DFT results

crystal & symmetry & case & experiment & functional & remark & result \\
\hline
Ti2AgAl3 & P3m1 & - & - & r2SCAN & - & density of states within about 0.2 eV of the Fermi level 0.650 states/eV per atom; Drude plasma energy (mean over directions) 3.999 eV; Drude plasma energy (in the basal plane) 4.438 eV; Drude plasma energy (along c) 2.932 eV; resistivity times mean free path, ρλ (mean over directions) 12.97 10⁻¹⁶ Ω m²; resistivity times mean free path, ρλ (in the basal plane) 11.11 10⁻¹⁶ Ω m² \\
Ba2Ga2O5 & Imma & - & - & PBEsol & - & formation energy -2.32 eV/atom \\
MgZnSi2P4 & I-4 & - & - & PBEsol & - & lowest optical phonon at the zone centre (negative if imaginary) 100.5 cm⁻¹ \\
Ga4PAs2Sb & P-42m, tetragonal & on the lattice of Al4PAs2Sb & - & LDA & doubtful: the gap is so narrow that the bands may be crossed or inverted & theoretical band gap 0.14 eV \\
Sc2ZnGeN4 & I-4, tetragonal & +2.4% biaxial strain in the (110) plane & - & HSE06 & - & theoretical smallest direct gap 3.956 eV \\
CsNaMoCl6 & P312, trigonal & -1.2% biaxial strain in the (0001) plane & - & r2SCAN & - & volume 33.8 Å³/atom \\
TiSi2C3 & P6_3mc, hexagonal & +1% uniaxial strain along [0001] & - & PET-MAD-S 1.6 (machine-learned potential) & - & volume 11.3 Å³/atom \\
ZnGa2ZrN4 & I-4, tetragonal & - & - & PBEsol & - & shear modulus (Hill average) 62.25 GPa; Young's modulus (Hill average) 166.3 GPa; elastic constant C11 230.2 GPa; elastic constant C12 144.0 GPa; elastic constant C13 143.6 GPa \\
InGeTe2 & R-3m, rhombohedral & +1.5% biaxial strain in the (0001) plane & - & PBEsol & - & lowest optical phonon at the zone centre (negative if imaginary) 59.94 cm⁻¹; resistivity from phonons at 300 K (in the basal plane) 42.70 μΩ cm; resistivity from phonons at 300 K (along c) 35.90 μΩ cm; electron-phonon coupling constant λ 0.910; electrons' mean free path at 300 K 3.963 nm \\
SnPS3 & R-3, rhombohedral & -2% uniaxial strain along [11-20] & unstrained SnPS3 (P21/c): volume = 22.66 Å³/atom (diffraction) & r2SCAN+rVV10 & - & volume 24.1 Å³/atom \\
IrCu2Al & F-43m, cubic & - & - & HSE06 & - & lowest optical phonon at the zone centre (negative if imaginary) 143.9 cm⁻¹ \\
FeC2N2S2 & C2/m, monoclinic & -1.5% uniaxial strain along [100] & - & r2SCAN+rVV10 & not the ground state & longest distance from S to its first shell of neighbours 1.638 Å; mean transverse strain 0.423 % \\
Zn6S3Se2Te & P3m1, trigonal & - & - & PBEsol & doubtful: the gap is so narrow that the bands may be inverted & electron effective mass 0.12 m_e \\
Zn3STe2 & P3m1, trigonal & - & - & r2SCAN & without LO-TO splitting & highest zone-center phonon 301 cm-1 \\
Al5P2As2Bi & R3m & -1.5% biaxial strain in the (0001) plane, other dimensions held & - & PBEsol & - & lowest optical phonon at the zone centre (negative if imaginary) 29.84 cm⁻¹ \\
TaNbC & Fmmm, orthorhombic & - & - & MS1 & - & volume 12.8 Å³/atom \\
Lu2WMo & P4mm, tetragonal & - & - & LDA & - & density of states within about 0.2 eV of the Fermi level 0.804 states/eV per atom; mean Fermi velocity 3.655 10⁵ m/s \\
ZrSe3 & P2_1/m, monoclinic & - & volume = 23.89 Å³/atom (diffraction) & rVV10 & - & volume 24.8 Å³/atom \\
TlCu3O2 & P-3m1, trigonal & - & - & PBEsol & doubtful: it relaxed to a cell whose proportions differ from the given one's by over 8%; without LO-TO splitting & highest zone-center phonon 596 cm-1 \\
CdPbBr6 & R-3 & - & - & BEEF-vdW & - & lowest optical phonon at the zone centre (negative if imaginary) 27.33 cm⁻¹ \\
Rb3Cr3Te5S & Cm, monoclinic & - & - & HSE06 & - & mean distance from S to its 3 nearest neighbours 2.514 Å; mean distance from Te to its 3 nearest neighbours 2.790 Å \\
cubic Laves phase TaCr2 & - & +1% uniaxial strain along [111] & unstrained TaCr2 (C14, P63/mmc): density = 11.2 g/cm³; unstrained TaCr2 (C15 Cu2Mg type, Fd-3m): a = 6.961 Å (low-temperature phase) & r2SCAN & - & lattice constant a 6.902 Å; density 11.52 g/cm³; mean distance to the nearest neighbour 2.573 Å; shortest distance from Ta to its first shell of neighbours 2.850 Å; longest distance from Ta to its first shell of neighbours 3.011 Å; mean transverse strain -0.330 % \\
TaAgCu2 & Fm-3m & - & - & PBEsol+SOC & - & density of states within about 0.2 eV of the Fermi level 0.394 states/eV per atom; mean Fermi velocity 4.099 10⁵ m/s \\
BeZn2Te3 & P3m1, trigonal & at 1 GPa & - & TM & doubtful: the cell isn't fully relaxed & theoretical smallest direct gap 2.167 eV \\
Lu2In2GaN5 & R-3m, rhombohedral & - & - & TPSS & - & hole mass (harmonic mean over directions) 0.648 m_e \\
Ca3Al2GaSi2NbO14 & C2, monoclinic & - & - & PBEsol & doubtful & electron effective mass 1.95 m_e \\
rock-salt GaN & - & - & GaN (P63mc): volume = 11.52 Å³/atom (diffraction) & PET-OMat-S (machine-learned potential) & - & volume 9.8 Å³/atom \\
Sc3In2Al & P4/mmm, tetragonal & - & - & PBEsol & - & volume 20.7 Å³/atom \\
SrHgSn & P63mc & +2% uniaxial strain along [0001] & - & r2SCAN & - & mean transverse strain -0.440 % \\
Cs2SnH6 & P-3m1, trigonal & - & - & LDA & - & electron effective mass 0.35 m_e \\
Li2Mg2InGaO6 & C2, monoclinic & - & - & HSE06 & - & mean distance from In to its 6 nearest neighbours 2.152 Å; mean distance from Ga to its 6 nearest neighbours 2.023 Å \\
Ba2Fe2Rh2BiAs3 & C2, monoclinic & - & - & MACE-MPA-0 (machine-learned potential) & doubtful: it relaxed to a cell whose proportions differ from the given one's by over 8%; without LO-TO splitting & highest zone-center phonon 237 cm-1 \\